Calculated properties

1. PtSe (space group P42/mmc): r²SCAN density 10.48 g/cm3, decomposition energy (negative if stable) 28 meV/atom
2. Co5Si3 (space group P63/mcm), (10-12) surface: r²SCAN surface energy per unit area 1.72 J/m^2
3. Zn2V2O7 (space group P-1): r²SCAN bulk modulus K 109 GPa [measured: Zn2V2O7 (C2/c): bulk modulus = 58 GPa (powder, synchrotron XRD under pressure)]
4. BaCuFeF6 (space group P212121): r2SCAN+U ΔE_f -2.86 eV per atom